DFT results

We ran MACE-MPA-0+D3(BJ) (machine-learned potential) on EuSrHfZrO6 (space group F-43m) (under 6 GPa) and found that its volume per atom is 13.8 Å³/atom.
We ran r2SCAN on InAlN2 (space group P3m1) and found that its volume per atom is 12.9 Å³/atom.
Experimentally, unstrained LiNbO3 (R-3c) has a volume of 10.29 Å³/atom (diffraction). We ran PET-MAD-S 1.6 (machine-learned potential) on paraelectric LN (+1% [1-100] uniaxial strain) and found that its volume per atom is 10.7 Å³/atom.
When Mn2FeTaO6 (space group R3) is calculated with PBE+U, the volume per atom is 11.5 Å³/atom.
We ran PBE+D3(BJ) on Re2Mo2S7Se (space group P3m1) and found that its volume per atom is 17.2 Å³/atom.
When Cu2HgSnSe4 (I-42m) is measured, the volume is 24.25 Å³/atom (diffraction). We ran PBEsol+D3(BJ) on kesterite Cu2HgSnSe4 and found that its volume per atom is 24.2 Å³/atom.
We ran PBE+D3(BJ) on NbW2MoS8 (space group P3m1) and found that its volume per atom is 17.6 Å³/atom.
When CuBiSCl2 (Cmcm) is measured, the volume is 21.81 Å³/atom (diffraction). We ran r²SCAN+D3(BJ) on CuBiSCl2 (space group Cmcm) and found that its volume per atom is 21.3 Å³/atom.
As measured, unstrained YbMg2Bi2 (P-3m1) has a volume of 29.57 Å³/atom (173 K, diffraction). When YbMg2Bi2 (space group P-3m1) (under biaxial strain of +1.2% in the (0001) plane) is calculated with SevenNet-0 (machine-learned potential), the volume per atom is 31.1 Å³/atom.
Experimentally, unstrained Bi2Te3 (R-3m) has a volume of 33.87 Å³/atom (diffraction). When Bi2Te3 (space group R-3m) (-1% biaxial strain in the (0001) plane) is calculated with r²SCAN+rVV10, the volume per atom is 34.8 Å³/atom.
When Cu2ZnSnO4 (space group P4mm) (under 2 GPa) is calculated with PBE+D3(BJ), the volume per atom is 12.9 Å³/atom.
We ran PBE on CaMg2PBi (space group P3m1) and found that its volume per atom is 26.0 Å³/atom.
Measurements on CuInO2 (R-3m) find a volume of 13.60 Å³/atom (diffraction). When CuInO2 (space group P-6m2) is calculated with MACE-MPA-0 (machine-learned potential), the volume per atom is 13.6 Å³/atom.
We ran PBE on Al4C2Ge (space group R3m) (under 4 GPa) and found that its volume per atom is 14.0 Å³/atom.
As measured, unstrained Fe2PO5 (I41/amd) has a volume of 11.08 Å³/atom (293 K, diffraction). When beta-Fe2PO5 (+1% [110] uniaxial strain) is calculated with PET-OMat-S (machine-learned potential), the volume per atom is 11.5 Å³/atom.
As measured, HfGeO4 (I41/a) has a volume of 10.34 Å³/atom (diffraction). When hafnium germanate (HfGeO4) (space group P4/nbm) is calculated with PBEsol, the volume per atom is 10.1 Å³/atom.
We ran PET-MAD-S 1.6 (machine-learned potential) on Ti4V3MoN4 (space group Pmm2) (under biaxial strain of +3% in the (010) plane) and found that its volume per atom is 12.3 Å³/atom.
We ran PBE on Ir2Ni2SiGe3 (space group Pm) (under 8 GPa) and found that its volume per atom is 14.0 Å³/atom.
When zinc-blende SiGe is calculated with PBE, the volume per atom is 22.1 Å³/atom.
We ran PBEsol on Co2Ni3Si10 (space group I4/mmm) (under biaxial strain of -2.25% in the (001) plane) and found that its volume per atom is 12.4 Å³/atom.
In experiments on unstrained CsCuO2 (Cmcm), the volume is 21.59 Å³/atom (diffraction). We ran PET-MAD-S 1.6 (machine-learned potential) on CsCuO2 (space group Cmcm) (+1.5% biaxial strain in the (001) plane) and found that its volume per atom is 22.4 Å³/atom.
We ran rigid-ion Morse (force field) on titanium orthosilicate (TiSiO4) (space group C2) and found that its volume per atom is 20.0 Å³/atom.
We ran PBE+D3(BJ) on Ge2S3Se (space group P3m1) and found that its volume per atom is 20.0 Å³/atom.
We ran PBE+D3(BJ) on BeIBr (space group Ima2) (under biaxial strain of -1.2% in the (001) plane) and found that its volume per atom is 30.0 Å³/atom.
When Pa3Sb4 (space group I-43d) is calculated with MACE-MPA-0 (machine-learned potential), the volume per atom is 27.0 Å³/atom.
When InGaAl2N4 (space group P3m1) is calculated with revPBE, the volume per atom is 12.5 Å³/atom.
We ran PBEsol on HfSnO2S2 (space group Cmmm) (under 16 GPa) and found that its volume per atom is 15.0 Å³/atom.
When HfNiSi2 (space group Pmma) is calculated with PBE, the volume per atom is 15.2 Å³/atom.
We ran r²SCAN+D3(BJ) on W2Mo2Se7Te (space group Pm) and found that its volume per atom is 21.2 Å³/atom.
As measured, PbO2 (P42/mnm) has a volume of 13.88 Å³/atom (diffraction). We ran LAK on β-PbO2 (space group P42/mnm) and found that its volume per atom is 14.6 Å³/atom.
We ran PBE on Mn6GaBi (space group P-6m2) (+0.8% [0001] uniaxial strain) and found that its volume per atom is 13.6 Å³/atom.
When AlW (space group P3m1) is calculated with r2SCAN, the volume per atom is 15.7 Å³/atom.